V3As2 (P4/m), -3% biaxial strain in the (110) plane by CHGNet 0.3.0 (machine-learned potential) => volume 14.4 Å³/atom; vs lab value: unstrained V3As2 (P4/m): volume = 14.78 Å³/atom (diffraction)
Ca₃O₆Sc₂ (I4/mmm, #139) by DFT (PBEsol) => ΔEf -3.16 eV/atom
ordered Cd₀.₇₅Hg₀.₂₅S₀.₅Te₀.₅ (Pmm2, #25) by r2SCAN meta-GGA (remark: without LO-TO splitting) => highest optical phonon frequency at Γ 259 1/cm
CrF₆Hf (I4/mmm, #139), antiferromagnetic order between adjacent (101) planes by r2SCAN meta-GGA => maximum atom-resolved spin moment 3.759 μB, ΔE vs. ferromagnetic start -0.82 meV per Cr atom
FeIr₃ (Cmcm, #63) by DFT (PBEsol) => volume 13.4 Å³/atom
B2 BiU by rVV10 => elastic modulus C12 52.46 GPa, elastic modulus C44 22.90 GPa, maximum atom-resolved spin moment 2.654 μB, Poisson's ratio νH in the Hill approximation 0.346, longitudinal acoustic velocity (polycrystalline average) 2.806 km/s, polycrystalline shear wave velocity 1.361 km/s; vs lab value: BiU (Fm-3m): ordered moment = 3 μB (for U, neutron diffraction)
Sb2S2Te (I4/mmm) by r2SCAN meta-GGA => ΔEf -0.01 eV/atom
ordered SnSe₀.₇₅Te₀.₂₅ (Cmmm, #65), (010) biaxial strain, ε = -2.4% by r2SCAN meta-GGA => volume 27.2 Å³/atom
CsRhS₂ (R3m, #160) by MACE-MPA-0 (machine-learned potential) => elastic modulus C44 25.85 GPa, Poisson's ratio νH in the Hill approximation 0.278, longitudinal acoustic velocity (polycrystalline average) 4.557 km/s, polycrystalline shear wave velocity 2.528 km/s, Debye characteristic temperature from elastic data 292.1 K
CuIO₆Sr (P312, #149) by r2SCAN meta-GGA => electronic DOS in a window of about ±0.4 eV centered on the Fermi energy 0.552 states/eV per atom
Ag₅Mg₄Ta (P4/mmm, #123) by DFT-LDA => electronic DOS in a window of about ±0.2 eV centered on the Fermi energy 0.399 states/eV per atom
ordered Pb₂CdTe₂.₅Se₀.₅ (C2/m, #12), under biaxial strain of -3% in the (001) plane, other dimensions fixed by r2SCAN meta-GGA => average nearest-neighbor distance 2.987 angstrom, minimum first-shell coordination distance d_min of Pb 2.988 angstrom, maximum distance from Pb to its first-shell neighbors 3.257 angstrom
pyrochlore Mo₂O₇Y₂ by DFT (PBEsol) => net magnetic moment μ 0.36 μ_B/atom
Rb2KNb3O9 (P3m1), at 12 GPa by mBJ => lowest photon energy hν with α ≥ 10 μm⁻¹ 3.790 eV, reflectance R at λ = 589 nm 15.89 %, index of refraction n for 589 nm light 2.326, imaginary refractive index (589 nm) 0.000, index of refraction n for 193 nm light 0.772, imaginary refractive index (193 nm) 1.321
PbTe₂Zn (R3m, #160), under biaxial strain of +2% in the (0001) plane, other dimensions fixed by optB88-vdW => electron effective mass m* 0.18 m_e
H₄I₃NSn (R3, #146) by MACE-MPA-0 (machine-learned potential) => G_Hill 3.87 GPa, modulus of elasticity (Hill average) 10.20 GPa, elastic modulus C11 17.72 GPa, elastic modulus C12 10.88 GPa, elastic modulus C13 4.95 GPa, elastic modulus C33 11.82 GPa
Mn₃Pd₅ (P2/m, #10) by DFT (PBEsol) => electronic DOS in a window of about ±0.4 eV centered on the Fermi energy 0.544 states/eV per atom, maximum atom-resolved spin moment 3.817 μB; vs lab value: Mn3Pd5 (orthorhombic, Cmmm): ordered moment = 4.2 μB (powder, for Mn, one of two inequivalent Mn sites, neutron diffraction)
ordered CdS₀.₂₅Se₀.₇₅ (C2/m, #12) by MACE-MPA-0 (machine-learned potential) => ΔEf -0.49 eV/atom
MoPtSe₂Te₂ (Cm, #8) by r2SCAN+rVV10 => volume 23.6 Å³/atom
C₃Ge₄Si₆Sn (R3m, #160) by PET-MAD-S 1.6 (machine-learned potential) => G_Hill 58.07 GPa, modulus of elasticity (Hill average) 147.0 GPa, elastic modulus C11 177.5 GPa, elastic modulus C12 60.60 GPa, elastic modulus C13 58.39 GPa, elastic modulus C33 238.2 GPa
NaO₃U (Pm3̄m, #221) by TM => maximum atom-resolved spin moment 1.047 μB; vs lab value: NaO3U (Pnma): ordered moment = 0.2 μB (for U, low-temperature neutron powder diffraction)
ordered In₀.₆₂₅Ga₀.₃₇₅Te (P3m1, #156), lattice fixed to that of In₅Ga₃Se₈ by DFT-LDA => electronic DOS in a window of about ±0.4 eV centered on the Fermi energy 0.070 states/eV per atom
CoPd₂PtSi₅ (P3m1, #156) by HSEsol => calculated band-gap energy 0.00 eV
PS₂SbSe₂ (P1, #1) by DFT (PBEsol) => mass density 4.074 g cm⁻³, average nearest-neighbor distance 2.187 angstrom, lattice parameter along the a axis 5.706 angstrom, lattice constant b 5.832 angstrom, c 5.887 angstrom, mean distance d_avg of the 4 nearest atoms from the Sb site 2.694 angstrom
Be₂Cd₃S₃Te₂ (I4̄m2, #119) by DFT (PBEsol) => elastic modulus C33 89.55 GPa, elastic modulus C44 29.07 GPa, Poisson's ratio νH in the Hill approximation 0.330, longitudinal acoustic velocity (polycrystalline average) 4.283 km/s, polycrystalline shear wave velocity 2.159 km/s, Debye characteristic temperature from elastic data 251.5 K
K2MgH4 (I4/mmm) by GW (G₀W₀@PBEsol) => calculated lowest direct bandgap 6.072 eV
PTeYZn (R3̄m, #166) by HSE06+D3 => calculated lowest direct bandgap 0.731 eV
CoPt5Zn4 (P4/mmm), +0.5% biaxial strain in the (001) plane by SevenNet-0 (machine-learned potential) => volume 14.6 Å³/atom
Cs₂F₆RbSb (I4/m, #87) by DFT (PBEsol) => directionally averaged hole effective mass (harmonic mean) 2.095 m_e
Be₃Mg₄S₆Se (R3m, #160) by DFT (PBEsol) => volume 19.2 Å³/atom
C₂H₈IN (C2/m, #12) by DD-r2SCANH => calculated band-gap energy 7.19 eV
Hf2MoSe4Te2 (P-6m2) by PBEsol+DMFT => maximum dynamically screened moment of a d shell in the paramagnetic state 0.123 μB, largest equal-time local magnetic moment of any d shell 1.802 μB, m*/m_band 1.054